- N1 P1 V2 (P6₃/mmc, #194): HSE calculated energy gap 0.00 eV
- β-Lu₂Si₂O₇: BLYP calculated energy gap 4.63 eV; vs expt.: optical gap = 7.15 eV (10 K, exciton peak in synchrotron VUV luminescence excitation)
- ordered ZnTe₀.₂₅Se₀.₇₅ (Pm3̄m, #221): HSEsol+SOC calculated energy gap 0.00 eV
- Ga5N2P2As (R3m): LDA calculated energy gap 0.00 eV